## TaNb3N4 (P-6m2), -0.75% uniaxial strain along [0001]
PET-OMAD-S (machine-learned potential) results
volume: 11 Å³/atom

## monoclinic TaSbO5 (P2/m, no. 10)
PET-MAD-S 1.6 (machine-learned potential) results
volume: 12 Å³/atom

## monoclinic Sn4Se5S3 (Cm, no. 8), +1% equibiaxial strain in (010)
DFT-r2SCAN results
remark: doubtful
hole mass (harmonic mean over directions): 0.676 m_e

## orthorhombic Mo3NbTaTi (Cmm2, no. 35)
DFT-PBEsol results
density of states within about 0.2 eV of the Fermi level: 0.968 states/eV per atom

## rock-salt AlAs (Fm-3m), -3% biaxial strain in the (001) plane
DFT-PBEsol results
density: 4.887 g/cm³
mean distance to the nearest neighbour: 2.547 Å
shortest distance from As to its first shell of neighbours: 2.547 Å
longest distance from As to its first shell of neighbours: 2.669 Å
strain normal to the (001) plane: 1.653 %
experimental value: unstrained AlAs (F-43m): density = 3.73 g/cm³ (300 K)

## hexagonal VCrTe4 (P-6m2, no. 187)
rev-vdW-DF2 results
largest spin moment on one atom: 0.820 μB

## tetragonal GdSeS (P4/nmm, no. 129)
DFT-PBE results
largest spin moment on one atom: 6.729 μB

## tetragonal LiNaH2 (P4/mmm, no. 123), +2% biaxial strain parallel to (001), zero out-of-plane strain
DFT-PBE results
calculated band gap: 3.7 eV

## In2YAlN4 (Fmm2)
DFT-r2SCAN results
calculated band gap: 1.5 eV

## orthorhombic ReNbP (Pnma, no. 62)
LAK results
calculated band gap: 0.0 eV

## monoclinic SnGeSe4 (P2/m, no. 10), -1.5% equibiaxial strain in (100)
DFT (LDA) results
mean in-plane stress, positive in tension: -1.669 GPa

## tetragonal MoTaN (P4/nmm, no. 129)
MACE-MPA-0 (machine-learned potential) results
formation energy: -0.8 eV/atom

## hexagonal LiNaO (P6_3/mmc, no. 194)
DFT-PBE results
calculated band gap: 2.8 eV

## orthorhombic InB3N4 (Imm2, no. 44)
PBE+D3(BJ) results
volume: 11 Å³/atom

## tetragonal PtCoFe6 (P4/mmm, no. 123), +2% equibiaxial strain in (001)
PET-OMat-S (machine-learned potential) results
volume: 13 Å³/atom

## tetragonal Hf2GeSiO8 (I-4m2, no. 119), at the lattice parameters of Hf2SnSiO8
PET-OMat-S (machine-learned potential) results
elastic constant C44: 79.81 GPa
Poisson's ratio (Hill average): 0.285
longitudinal speed of sound in a polycrystal: 6.284 km/s
transverse speed of sound in a polycrystal: 3.445 km/s
elastic Debye temperature: 497.3 K

## bcc tungsten
DFT-PBEsol results
elastic constant C44: 146.7 GPa
Poisson's ratio (Hill average): 0.299
longitudinal speed of sound in a polycrystal: 5.266 km/s
transverse speed of sound in a polycrystal: 2.820 km/s
elastic Debye temperature: 375.9 K
experimental value: C44 = 160.83 GPa (cubic, single crystal, 297 K), Poisson's ratio = 0.28 (polycrystal, 295 K), longitudinal speed of sound = 5.17 km/s, transverse speed of sound = 2840 m/s (bcc), Debye temperature = 383 K (A2)

## γ-triphosphorus pentanitride, -1.2% equibiaxial strain in (001)
DFT (LDA) results
static dielectric constant: 10
experimental value: P3N5 (amorphous): static permittivity = 4.4 (film, 298 K, plasma-deposited, independent of frequency)

## Pb3Zn2S3Se2 (Cm)
DFT-PBE results
volume: 28 Å³/atom

## orthorhombic Ni2Co3Si10 (Immm, no. 71), -1.5% equibiaxial strain in (001)
DFT-PBEsol results
volume: 12 Å³/atom

## GeS, sheet
PET-OMAD-S (machine-learned potential) results
lowest optical phonon at the zone centre (negative if imaginary): 23.24 cm⁻¹

## HfTi3O8 (Cm), -2.25% biaxial strain in the (001) plane
GLLB-SC results
electron effective mass: 1.36 m_e

## rhombohedral FeTiLa2O6 (R-3, no. 148), -1% equibiaxial strain in (0001)
DFT-PBEsol results
volume: 12 Å³/atom

## monoclinic Al2InN3 (Cm, no. 8), +1.6% equibiaxial strain in (100)
PET-OMat-S+D3(BJ) (machine-learned potential) results
volume: 12 Å³/atom

## trigonal Ga2AsSb (P3m1, no. 156)
PET-OMAD-S (machine-learned potential) results
volume: 26 Å³/atom

## rhombohedral Mn2BiSbO6 (R3, no. 146), +2.25% equibiaxial strain in (0001)
DFT-PBEsol results
strain normal to the (0001) plane: -1.750 %

## YScO3 (Pm-3m)
DFT-PBE results
formation energy: -3.1 eV/atom

## rhombohedral Ge3Ga2Te6 (R3m, no. 160), +2% equibiaxial strain in (0001)
rev-vdW-DF2 results
volume: 28 Å³/atom

## monoclinic BaSb2 (P2_1/m, no. 11), +3% equibiaxial strain in (001)
DFT-r2SCAN results
longest distance from Sb to its first shell of neighbours: 2.959 Å
strain normal to the (001) plane: -3.381 %

## tetragonal zirconium silicate (P-42_1m, no. 113)
r2SCAN+D3(BJ)-ATM results
elastic constant C33: 580.0 GPa
elastic constant C44: 73.39 GPa

## hexagonal PtMoSe4 (P-6m2, no. 187)
r2SCAN+rVV10 results
remark: doubtful: it includes the strain energy of another functional's geometry
formation energy: -0.3 eV/atom

## Ca3GeS (Pnma)
DFT-PBEsol results
formation energy: -1.2 eV/atom